Within HSE06 hybrid DFT, Sn4Se3I2 (space group P-3m1) is found to have a calculated band gap of 0.4 eV.
Within HSE06 hybrid DFT, trigonal Mg2ZnAs2 (space group No. 156) is found to have a calculated band gap of 1.1 eV.
Within HSE06 hybrid DFT, LaOBr (space group P4/nmm) is found to have a calculated band gap of 5.2 eV. In experiments on it, the band gap is 5.35 eV (powder, diffuse reflectance).
Within r2SCAN+rVV10, beta-K2SO4-type cesium selenate is found to have a calculated band gap of 5.0 eV.
triclinic Pb3P4O13 (space group No. 2) was studied in HSE06 hybrid DFT, where its calculated band gap equals 5.5 eV.
rhombohedral Li5GeSi (space group No. 160) was studied in r2SCAN meta-GGA, where its calculated band gap equals 0.0 eV.
Rb2LiYBr6 (space group I4/m) was studied in HSE06 hybrid DFT, where its calculated band gap equals 5.5 eV.
rhombohedral Ca5AsCl7 (space group No. 166) was studied in HSE06 hybrid DFT, where its calculated band gap equals 3.5 eV.
Within HSE06 hybrid DFT, cubic perovskite silver niobium oxide is found to have a calculated band gap of 2.7 eV. In the lab, AgNbO3 (phase not stated) shows a band gap of 2.86 eV.
YCuSeS (space group P3m1) was studied in HSE06 hybrid DFT, where its calculated band gap equals 2.2 eV.
rhombohedral MgAl2Se4 (space group No. 166) was studied in DD-RSH-CAM with spin-orbit coupling, where its calculated band gap equals 2.5 eV.
trigonal CaPbTeO6 (space group No. 149) was studied in HSE06 hybrid DFT, where its calculated band gap equals 3.5 eV.
Within HSE06 hybrid DFT, Zn2NCl (space group I-42d) is found to have a calculated band gap of 3.2 eV. Experiment gives Zn2NCl (Pna21) a band gap of 3.21 eV.
Within HSE06 with spin-orbit coupling, tetragonal BeAs2 (space group No. 98) is found to have a calculated band gap of 1.5 eV.
tetragonal Li5CuSn2 (space group No. 122) was studied in r2SCAN meta-GGA, where its calculated band gap equals 0.0 eV.
Within r2SCAN+rVV10, LaYSiI2 (space group C2/m) is found to have a calculated band gap of 0.0 eV.
orthorhombic CsClF4 (space group No. 65) was studied in HSE06 hybrid DFT, where its calculated band gap equals 5.8 eV.
rhombohedral YCd2InS4 (space group No. 166) was studied in HSE06 hybrid DFT, where its calculated band gap equals 1.7 eV.
orthorhombic niobium(V) oxide (space group No. 35) (no spin) was studied in r2SCAN meta-GGA, where its calculated band gap equals 2.5 eV. As measured, Nb2O5 (phase not stated) has a band gap of 3.4 eV (n-type).
LiCH3S (space group P21/m) was studied in HSE06 hybrid DFT, where its calculated band gap equals 3.6 eV.
Within r2SCAN+rVV10, orthorhombic BaRhH2 (space group No. 63) is found to have a calculated band gap of 0.0 eV.
monoclinic Pb2PoO3(TeO3) (space group No. 4) was studied in r2SCAN meta-GGA, where its calculated band gap equals 2.8 eV.
1T-TiSeS (space group P3m1) was studied in HSE06 with spin-orbit coupling, where its calculated band gap equals 0.0 eV.
Within r2SCAN+rVV10, tetragonal CsIrAs (space group No. 129) is found to have a calculated band gap of 0.0 eV.